| formula | symmetry | system | theory | remark | result | expt. |
|---|---|---|---|---|---|---|
| Mn8AgO13 | R-3 | - | PBE+U | - | maximum spin magnetic moment on a single atom 4.040 μ_B | - |
| LiFe11O17 | Cm | - | DFT-r2SCAN | - | maximum spin magnetic moment on a single atom 4.080 μ_B | - |
| MnLi₂N₂ | P-3m1 | - | DFT-HSE06 | - | maximum spin magnetic moment on a single atom 3.143 μ_B | - |
| MnGeS₂ | C2/m | -1% biaxial strain in the (001) plane | DFT-HSE06 | - | maximum spin magnetic moment on a single atom 4.447 μ_B | - |
| CeB₃C₃ | R3m | - | DFT-PBEsol | - | maximum spin magnetic moment on a single atom 0.105 μ_B | - |
| Cr2Cu9Sb3 | Pm | - | DFT-PBE | - | maximum spin magnetic moment on a single atom 3.120 μ_B | - |
| Fe₄As₂O₉ | P2₁/c | - | DFT-r2SCAN | - | maximum spin magnetic moment on a single atom 4.090 μ_B | - |
| NiCuKO₂ | Cmcm | - | PBE+U | - | maximum spin magnetic moment on a single atom 1.280 μ_B | - |
| RhVSr₃O₆ | R-3c | - | DFT-r2SCAN | - | maximum spin magnetic moment on a single atom 1.850 μ_B | - |
| Mn₃NiLi₂O₈ | R-3m | -1% biaxial strain in the (0001) plane | DFT-HSE06 | not the ground state | maximum spin magnetic moment on a single atom 2.676 μ_B | unstrained LiNi0.5Mn1.5O4 (cation-ordered cubic spinel, P4332): ordered moment 2.8 μB (for Mn, 5 K, neutron powder diffraction) |
| Sn₂Sr₃Eu₂P₆ | Pbam | - | PBE+U | - | maximum spin magnetic moment on a single atom 6.720 μ_B | - |
| K6Mn2O7 | P21/c | - | PBE+U | - | maximum spin magnetic moment on a single atom 2.860 μ_B | - |
| Ti₂NiFeO₆ | R3 | -2% biaxial strain in the (0001) plane | DFT-PBE | - | maximum spin magnetic moment on a single atom 3.655 μ_B; energy difference ΔE with respect to the unstrained lattice 11.46 meV atom⁻¹; half-trace of the in-plane stress tensor (compression negative) -6.257 GPa | - |
| Al₂TiLaO₆ | I-42m | - | DFT-PBE | - | maximum spin magnetic moment on a single atom 0.853 μ_B | - |
| Ru2Ni3Sn2 | Pnma | - | DFT-PBE | - | maximum spin magnetic moment on a single atom 0.000 μ_B | - |
| PbVO3 | P4mm | +0.75% biaxial strain in the (001) plane | DFT-PBE | - | maximum spin magnetic moment on a single atom 0.926 μ_B | - |
| V₂GeO₄F₂ | Pnma | +1% biaxial strain in the (100) plane | DFT-PBEsol | - | maximum spin magnetic moment on a single atom 1.459 μ_B; energy difference ΔE with respect to the unstrained lattice 1.010 meV atom⁻¹; half-trace of the in-plane stress tensor (compression negative) 1.384 GPa | - |
| GaCrBr₆ | - | free-standing 2D crystal | DFT-r2SCAN | - | maximum spin magnetic moment on a single atom 3.018 μ_B | - |
| Sc₂YTiO₆ | R32 | - | mBJ | - | maximum spin magnetic moment on a single atom 0.868 μ_B | - |
| NaMnW2O8 | P2/c | - | DFT-r2SCAN | - | maximum spin magnetic moment on a single atom 3.730 μ_B | - |
| AlFeCrSb | P2₁ | +2% uniaxial strain along [001] | DFT-PBE | - | maximum spin magnetic moment on a single atom 2.152 μ_B; energy difference ΔE with respect to the unstrained lattice 2.646 meV atom⁻¹; axial stress under uniaxial loading (tensile positive) 2.722 GPa | - |
| Mg3RhFeO6 | C2/c | - | DFT-r2SCAN | - | maximum spin magnetic moment on a single atom 3.950 μ_B | - |
| PdCuNa₄F₈ | P-1 | +2.4% biaxial strain in the (001) plane | PBEsol+U | - | maximum spin magnetic moment on a single atom 0.759 μ_B | - |
| SnMn₃ | P6₃/mmc | +1.6% biaxial strain in the (0001) plane, other dimensions held | DFT-PBEsol | - | maximum spin magnetic moment on a single atom 1.644 μ_B; energy difference ΔE with respect to the unstrained lattice 8.083 meV atom⁻¹; half-trace of the in-plane stress tensor (compression negative) 5.886 GPa | unstrained SnMn3 (P63/mmc): ordered moment 3 μB (for Mn, by neutron diffraction) |
| Lu2CoTiO6 | Fm-3m | - | DFT-HSE06 | doubtful: the run may have ended in a false, metastable or unconverged electronic or spin state | maximum spin magnetic moment on a single atom 0.828 μ_B | - |
| GdNi3Si2 | Imma | - | PBE+U | - | maximum spin magnetic moment on a single atom 6.950 μ_B | - |
| Cr₂Cl₅ | C2/c | - | DFT (LDA) | - | maximum spin magnetic moment on a single atom 3.914 μ_B | - |
| Ba2RuPbO6 | P4/mmm | - | DFT-PBEsol | - | maximum spin magnetic moment on a single atom 1.883 μ_B | - |
| ordered Cs₀.₂₅Li₀.₇₅FeF₃ | Pm | - | PBE+U | - | maximum spin magnetic moment on a single atom 3.780 μ_B | - |
| ScCoP | Pnma | - | DFT-PBE | - | maximum spin magnetic moment on a single atom 0.010 μ_B | - |
| wolframite nickel(II) tungstate | - | -1.2% uniaxial strain along [001] | DFT-PBEsol | - | maximum spin magnetic moment on a single atom 1.506 μ_B; energy difference ΔE with respect to the unstrained lattice 1.225 meV atom⁻¹; axial stress under uniaxial loading (tensile positive) -2.914 GPa | NiWO4 (P2/c): ordered moment 2.25 μB (for Ni, by neutron diffraction, on a single crystal) |
| Nb₂Mn₂BaO₉ | Cmc2₁ | - | PBE+U | - | maximum spin magnetic moment on a single atom 3.970 μ_B | - |